Computed values

HSE06+D3 run on C₃BrN (P2₁/m, monoclinic) finished: minimum optical phonon frequency ω_min at the Γ point (imaginary modes negative) = -50.72 1/cm
SevenNet-l3i5 (machine-learned potential) run on K2CdSnS4 (I-42m), at 4.5 GPa finished: volume = 23.1 Å^3/atom
SevenNet-l3i5 (machine-learned potential) run on Nb2Fe (P-3m1), at 2.5 GPa (remark: doubtful: it relaxed to a cell whose proportions differ from the given one's by over 8%) finished: minimum optical phonon frequency ω_min at the Γ point (imaginary modes negative) = 81.16 1/cm
HSE06 run on ScNb₂Al (P4/mmm, tetragonal) finished: computed bandgap energy = 0.00 eV
PET-OMAD-S (machine-learned potential) run on Cd₂SiSeS₃ (P1, triclinic), on the lattice of Hg2SiSeS3 finished: minimum optical phonon frequency ω_min at the Γ point (imaginary modes negative) = 61.22 1/cm
PBEsol run on TaOs₂In (Fm3̄m, cubic) finished: B0 = 270 GPa
HSE06 run on RhPd₅ (P4/mmm, tetragonal), -3% biaxial strain in the (100) plane finished: volume = 14.4 Å^3/atom
CAM-B3LYP run on GeAs₂Te₄ (R3̄m, rhombohedral) finished: computed minimum direct band gap = 1.861 eV
HLE17 run on Ba₂IrAuN (P4/mmm, tetragonal) finished: DOS within ~0.2 eV of EF = 0.410 states/eV per atom
rVV10 run on graphite (carbon) (P6₃/mmc, hexagonal), +2% uniaxial strain along [1-100] finished: volume = 9.0 Å^3/atom; vs experiment: unstrained C (P63/mmc): volume = 8.82 Å³/atom (diffraction)
PBEsol run on FrK₃Cl₄ (Cmmm, orthorhombic) finished: minimum optical phonon frequency ω_min at the Γ point (imaginary modes negative) = 40.66 1/cm, orientationally averaged electronic relative permittivity εr,∞ = 2.465, n∞ (orientational average) = 1.570
rev-vdW-DF2 run on SrLiAuGeS₂Se₂ (P1, triclinic) finished: me* = 0.42 m0